Calculated properties

Formula & Space group & Case & Functional & Remark & Result & expt. \\
\hline
La$_{4}$O$_{4}$TeS & #65 & - & DFT (PBEsol) & - & static dielectric constant 40.7 & - \\
ordered GaTa$_{0.5}$Nb$_{0.5}$O$_{4}$ & #3 & - & HSE06 hybrid DFT & without LO-TO splitting & highest zone-center phonon 847 cm⁻¹ & - \\
ordered K$_{0.25}$Rb$_{0.75}$AgSe & #107 & - & HSE06 hybrid DFT & - & volume 28.2 Å³ per atom & - \\
Ge$_{3}$S$_{4}$Se$_{2}$ & #156 & - & HSE06+D3(BJ) & - & bulk modulus 48 GPa & - \\
CaYAsS & R3m & - & DFT (PBEsol) & without LO-TO splitting & highest zone-center phonon 237 cm⁻¹ & - \\
MgAsSe$_{3}$ & #148 & - & rVV10 & - & shear modulus (Hill average) 16.26 GPa; Young's modulus (Hill average) 41.07 GPa; elastic constant C11 80.23 GPa; elastic constant C12 23.81 GPa; elastic constant C13 11.50 GPa; elastic constant C33 33.63 GPa & - \\
intermetallic ZrMoW$_{4}$ & #216 & - & HISS & - & calculated band gap 0.00 eV & - \\
CsGeSe$_{3}$ & #2 & - & r2SCAN meta-GGA & - & formation energy -0.74 eV per atom & - \\
Al$_{4}$In$_{2}$Sb$_{3}$As$_{3}$ & #156 & - & MACE-MPA-0 (machine-learned potential) & - & lowest optical phonon at the zone centre (negative if imaginary) 26.11 cm⁻¹ & - \\
AlKSiO$_{4}$ & #82 & (110) in-plane biaxial strain of +1.2% & r2SCAN meta-GGA & - & volume 15.6 Å³ per atom & unstrained AlKSiO4 (P63): volume 14.32 Å³/atom (diffraction) \\
BeMg$_{3}$STe$_{3}$ & #160 & - & PET-OMat-S (machine-learned potential) & - & elastic constant C44 15.29 GPa; Poisson's ratio (Hill average) 0.324; longitudinal speed of sound in a polycrystal 4.226 km/s; transverse speed of sound in a polycrystal 2.155 km/s; elastic Debye temperature 235.9 K & - \\
TaNiP & P63/mmc & - & HSE06 hybrid DFT & - & lowest optical phonon at the zone centre (negative if imaginary) 95.78 cm⁻¹ & - \\
CrB-type GaSc & - & - & r2SCAN meta-GGA & doubtful: two programs disagree under PBEsol & mean distance to the nearest neighbour 2.698 Å; lattice constant a 4.049 Å; lattice constant b 10.17 Å; lattice constant c 3.869 Å & a = 4.022, b = 10.205, c = 3.895 Å (diffraction, on the paper's own axes) \\
ordered Ba$_{0.5}$Sr$_{0.5}$CaOTe & #156 & biaxially strained by +3.6% in the (0001) plane, cell otherwise fixed & HSE06 hybrid DFT & - & calculated band gap 2.86 eV & - \\
cubic zinc monoselenide & - & +5.4% [110]/[001] shear strain & r2SCAN meta-GGA & - & energy relative to the unstrained cell 8.684 meV/atom; shear stress 2.268 GPa & - \\
MgZrTiO5 & Cmc21 & - & HSE06 hybrid DFT & - & highest zone-centre vibration of the computed cell 769.5 cm⁻¹; energy of mixing from MgTi2O5 and MgZr2O5 in the Cmcm structure 14.90 meV/atom & - \\
TaCoGe & P4/nmm & -0.75% uniaxial strain along [001] & DFT (PBEsol) & without LO-TO splitting & highest zone-center phonon 322 cm⁻¹ & - \\
In$_{6}$P$_{5}$Sb & #21 & - & HISS & - & calculated band gap 1.27 eV & In6P5Sb (alloy, F-43m): band gap 1.03 eV (film, 10 K, fit to optical absorption spectrum) \\
ordered In$_{0.75}$Ga$_{0.25}$P$_{0.5}$Sb$_{0.5}$ & #12 & at the lattice parameters of In$_{3}$GaAs$_{2}$Sb$_{2}$ & PET-OMat-S (machine-learned potential) & without LO-TO splitting & highest zone-center phonon 177 cm⁻¹ & - \\
lutetium aluminum gallium nitride Lu$_{2}$Al$_{2}$GaN$_{5}$ & #166 & -3.6% strain along [1$\bar{1}$00], no Poisson relaxation & DFT (PBEsol) & - & static dielectric constant 34.5 & - \\
ScSbSe3 & P21/m & +2% uniaxial strain along [100] & DFT-LDA & - & volume 25.2 Å³ per atom & - \\
Li$_{5}$HF$_{4}$ & #166 & (0001) in-plane biaxial strain of +2% & r2SCAN meta-GGA & - & volume 8.2 Å³ per atom & - \\
YFI$_{2}$ & #194 & (11$\bar{2}$0) in-plane biaxial strain of +3% & vdW-DF & - & calculated band gap 2.65 eV & - \\
intermetallic RuNi$_{4}$ & #166 & - & r2SCAN meta-GGA & without LO-TO splitting & highest zone-center phonon 285 cm⁻¹ & - \\